DFT results

Y₃PdNiCuSi₃ (space group P6̄, no. 174) by r²SCAN -> density ρ 6.058 g/cm³, mean nearest-neighbour (NN) spacing 2.651 Å, length of lattice vector a 6.937 Å, cell parameter along the c axis 3.813 Å, average nearest-neighbor distance at the 12-coordinate Si site 2.891 Å
BeAg₂SnTe₄ (space group Ama2, no. 40) by MACE-MPA-0 (machine-learned potential) -> volume 31.3 A^3/atom
TaSe2 (space group R3m), at 6 GPa by vdW-DF3-opt2 -> volume 19.8 A^3/atom [expt.: TaSe2 (P63/mmc) at ambient pressure: volume 21.67 Å³/atom (diffraction)]
Ti₃MoAl₂ (space group P4/mmm, no. 123), at 6 GPa by LAK -> computed band gap 0.00 eV